DFT results

Formula; Space group; Theory; V/N [Å3/atom]; expt.
BiInSeS2; Pnma; r²SCAN; 25.6; -
Cs2CuNbSe4; Fddd, No. 70; r2SCAN+rVV10; 33.0; volume 33.39 Å³/atom (293 K, diffraction)